Computed values

InSe2Tl (space group I4/mcm, No. 140), +1.5% biaxial strain in the (001) plane by PBE+D3 -> density of states within about 0.2 eV of the Fermi level 0.248 states/eV per atom
WZ AlAs, -2% biaxial strain in the (10-10) plane by SevenNet-l3i5+D3(BJ) (machine-learned potential) (remark: without LO-TO splitting) -> highest zone-center phonon 374 cm-1 [experiment: unstrained AlAs (zinc blende, F-43m): highest zone-centre phonon = 363 cm⁻¹ (Raman)]